Computed values

We ran HSE06 on LaCr2Si2 [I4/mmm] (remark: not the ground state; doubtful: it includes the strain energy of another functional's geometry) and found that its E_form is -0.37 eV atom⁻¹.

We ran MEAM (force field) on MnNi2 [P21/m] and found that its isotropic shear modulus μ (Hill approximation) is 70.36 GPa, its polycrystalline Young's modulus (Hill) is 186.4 GPa, its isotropic Poisson ratio (VRH) is 0.324, its longitudinal wave velocity of the polycrystalline aggregate is 5.705 km/s, its S-wave velocity of the polycrystalline material is 2.909 km/s and its Debye temperature Θ_D from the average sound velocity is 430.3 K.

When Y2Pd2Co [Immm] (pressurized to 15 GPa) is calculated with MS1, the electronic density of states near the Fermi level (within about 0.2 eV) is 0.756 states/eV per atom.

We ran HSE06+D3 on La2GeBr2 [P-3m1] and found that its theoretical lowest direct band-gap energy E_dir is 0.865 eV and its orientationally averaged effective hole mass (harmonic average) is 0.789 m_e.

When FeNiF6 [R-3] (pressurized to 2 GPa) is calculated with HSE06 (remark: doubtful: the run may have ended in a false, metastable or unconverged electronic or spin state), the theoretical bandgap energy is 0.00 eV.

When Ti2SSe3 [P21/m] is calculated with TM (remark: doubtful: it includes the strain energy of another functional's geometry), the E_form is -1.10 eV atom⁻¹.

We ran HSE06 on W3Au [Pm-3n] (remark: doubtful) and found that its electronic density of states near the Fermi level (within about 0.2 eV) is 0.652 states/eV per atom.

We ran HSE06 on Co4Cu3 [I4/mmm] (uniaxially strained by -1% along [100]) (remark: doubtful: the cells may be in different spin or electronic states, so their differences needn't come from the stated change) and found that its total magnetic moment per atom is 1.07 μB/atom.

When AsGa3N4 [Pmm2] is calculated with PBEsol, the mean atomic volume is 12.3 Å³/atom.

When Mg6Cd2Zn4Te3Se9 [Pm] (in the Mg6Cd2Zn4Te3S9 lattice) is calculated with HSE06, the theoretical lowest direct band-gap energy E_dir is 1.247 eV and the median photon energy hν for optical transitions is 6.234 eV.

We ran r2SCAN on UPdSb2 [P4/nmm] (+3% (001) biaxial strain) and found that its total magnetic moment per atom is 0.00 μB/atom.

When Rb3AlF6 [I4/mmm] is calculated with HSE06, the E_form is -3.21 eV atom⁻¹.

We ran r2SCAN on PbGe14Si [P3m1] (at 2 GPa) and found that its electronic density of states near the Fermi level (within about 0.4 eV) is 0.099 states/eV per atom.

When tetragonal zircon BiVO4 [I41/amd] is calculated with PBEsol, the orientationally averaged effective hole mass (harmonic average) is 0.756 m_e, the isotropic shear modulus μ (Hill approximation) is 37.11 GPa, the polycrystalline Young's modulus (Hill) is 101.1 GPa, the elastic stiffness coefficient c11 is 202.0 GPa and the elastic stiffness coefficient c12 is 44.88 GPa.

When C6H14N8NiO2 [P21/c] (pressurized to 4 GPa) is calculated with rev-vdW-DF2 (remark: doubtful), the orientationally averaged effective hole mass (harmonic average) is 3.718 m_e.

We ran r2SCAN on Nb3CN2 [Immm] (sheared by +4.5% between the [010] and [001] axes) and found that its electronic density of states near the Fermi level (within about 0.2 eV) is 0.368 states/eV per atom, its strain energy is 9.864 meV/atom and its shear stress σ_s is 6.221 GPa.

When SrCaCoMoO6 [P4/n] is calculated with GAM, the electronic density of states near the Fermi level (within about 0.4 eV) is 0.314 states/eV per atom, the degree of spin polarisation around E_F is -99.28 % and the largest atomic spin magnetic moment is 2.642 μ_B.

When RuPt3Al4 [P4/mmm] is calculated with HSE06 (remark: without LO-TO splitting), the maximum zone-center phonon frequency (no LO-TO splitting) is 390 1/cm.

When Cu2CdSiS2Se2 [C2] is calculated with PBEsol, the lowest optical phonon frequency at Γ (imaginary shown as negative) is 50.82 1/cm.

We ran MACE-MPA-0 (machine-learned potential) on Bi2WO6 [Aea2] (-1% (100) biaxial strain) and found that its strain energy is 1.191 meV/atom and its ⟨σ_∥⟩ (tension positive) is -1.353 GPa.

We ran r2SCAN on Pb6S2SeTe3 [C2/m] and found that its onset energy of strong light absorption (abs. coeff. 10/μm) is 1.629 eV, its spectral reflectance at 589 nm is 56.74 %, its optical constant n at 589 nm is 6.455, its optical constant k at λ = 589 nm is 2.027, its optical constant n at 193 nm is 0.886 and its optical constant k at λ = 193 nm is 1.373.

When IrCu2Al3 [P-3m1] is calculated with HSE06 (remark: doubtful: it includes the strain energy of another functional's geometry), the E_form is -0.57 eV atom⁻¹.

We ran LDA on Hf4N3 [C2/m] and found that its electronic density of states near the Fermi level (within about 0.2 eV) is 0.356 states/eV per atom.

In the lab, C38H40Cl6N6O2S2 (P-1) shows a = 8.365, b = 10.028, c = 14.09 Å (single crystal, 173 K, single-crystal X-ray diffraction, on the paper's own axes). We ran rVV10 on C38H40Cl6N6O2S2 [P-1] (pressurized to 0.5 GPa) and found that its lattice constant b is 9.645 Å, its cell length c is 13.83 Å, its density ρ is 1.538 g/cm3, its mean distance to the closest neighbouring atom is 1.205 Å, its shortest Cl–neighbor distance in the first coordination shell is 1.781 Å and its distance from Cl to its farthest first-shell neighbor is 1.790 Å.